| Formula | Symmetry | System | Method | Remark | Formation energy per atom [eV/atom] | experiment |
|---|---|---|---|---|---|---|
| Nb2PdS6 | C2/m, No. 12 | two-dimensional structure, 1-layer | PBE+D3(BJ) | - | -0.83 | - |
| Sn2GeSe6 | C2/m | - | rev-vdW-DF2 | - | -0.25 | - |
| V3TiO8 | P2/m, No. 10 | - | PBEsol | - | -2.59 | - |
| Ni3Pt3CoMn | P4mm, No. 99 | - | PBEsol | - | -0.09 | - |
| ordered Sc0.5Al0.25Ga0.25N | Cm, No. 8 | - | r2SCAN | doubtful: it includes the strain energy of another functional's geometry | -1.44 | - |
| ordered Sn0.5Ge0.125Si0.375 | Pm, No. 6 | - | PBE | - | 0.15 | - |
| Sn3GeSSe7 | Pm | - | PBE+D3(BJ) | - | -0.32 | - |
| ordered Na0.5Li0.5MnS2 | Pmm2, No. 25 | - | r2SCAN | not the ground state; doubtful: it includes the strain energy of another functional's geometry | -1.13 | - |
| andalusite (Al2SiO5) | - | - | SevenNet-0+D3(BJ) (machine-learned potential) | - | -3.02 | formation enthalpy -2590.3 kJ/mol (andalusite, 298 K) |
| fluorite-type NiSi2 | - | - | revPBE | doubtful: it includes the strain energy of another functional's geometry | -0.28 | formation enthalpy -87.7 kJ/mol (thermochemical value of Oelsen and Samson-Himmelstjerna) |
| ordered Mg0.5Zn0.5O | Pm, No. 6 | - | r2SCAN | - | -2.28 | - |
| zinc-blende Si0.5Ge0.5 | F-43m, No. 216 | - | PBEsol | doubtful: it includes the strain energy of another functional's geometry | 0.03 | - |
| ordered Sn0.25Ge0.75Se0.5Te0.5 | Pm, No. 6 | - | SevenNet-l3i5 (machine-learned potential) | - | -0.20 | - |
| PtPdSe2S2 | Pc | - | rev-vdW-DF2 | - | -0.30 | - |
| AgP2 | P21/c, No. 14 | - | PBEsol | - | -0.04 | formation enthalpy -44.8 kJ/mol (298 K, relative to white phosphorus) |
| Al4GaInSc6N12 | P-1, No. 2 | - | PET-OMat-S (machine-learned potential) | - | -1.30 | - |
| SnZr3C4 | P-43m, No. 215 | - | PBEsol | - | 0.10 | - |
| PdTa2Se6 | C2/m, No. 12 | two-dimensional structure, 1-layer | PET-OMat-S (machine-learned potential) | doubtful: it includes the strain energy of another functional's geometry | -0.70 | - |
| ordered Ge2Sn0.5Si0.5N4 | I-4, No. 82 | - | PET-MAD-S 1.6 (machine-learned potential) | - | -0.20 | - |
| Li2Fe2PAs | P4mm | - | PBE | doubtful: it includes the strain energy of another functional's geometry | -0.56 | - |
| ordered Al0.75In0.25As | P-43m, No. 215 | - | revPBE | doubtful: it includes the strain energy of another functional's geometry | -0.42 | - |
| C49 ZrSi2 | - | - | PBE | doubtful: it includes the strain energy of another functional's geometry | -0.67 | formation enthalpy -159 kJ/mol (C49, 298 K) |
| Ta3NbP4 | C2 | - | PBEsol | doubtful: it includes the strain energy of another functional's geometry | -1.05 | - |
| B20 RuSi | - | - | PET-MAD-S 1.6 (machine-learned potential) | - | -0.66 | RuSi (phase not stated): formation enthalpy -15.9 kcal/mol, or -0.345 eV/atom (298 K) |
| ordered Na0.5Li0.5Se0.25S0.75 | P3m1, No. 156 | - | PBE+D3(BJ) | doubtful: it includes the strain energy of another functional's geometry | -0.95 | - |
| ScInAl2O6 | R3 | - | LAK | - | -3.08 | - |
| SbVN2Cl2 | R3m, No. 160 | - | MACE-MPA-0 (machine-learned potential) | doubtful: it includes the strain energy of another functional's geometry | -0.42 | - |
| Sc2SrBa2S6 | I4mm, No. 107 | - | PET-MAD-S 1.6 (machine-learned potential) | - | -2.34 | - |
| Mg2SO | P4/mmm | - | LAK | doubtful: it includes the strain energy of another functional's geometry | -1.94 | - |
| Pd2Si | P-62m | - | revPBE | doubtful: it includes the strain energy of another functional's geometry | -0.63 | formation enthalpy -240 kJ/mol (298 K) |
| theta-Al2O3 | - | - | r2SCAN | - | -3.29 | Al2O3 (rhombohedral, R-3c): formation enthalpy -1675.7 kJ/mol (298 K) |
| Na2TaNbS6 | R3 | - | AM05 | - | -1.10 | - |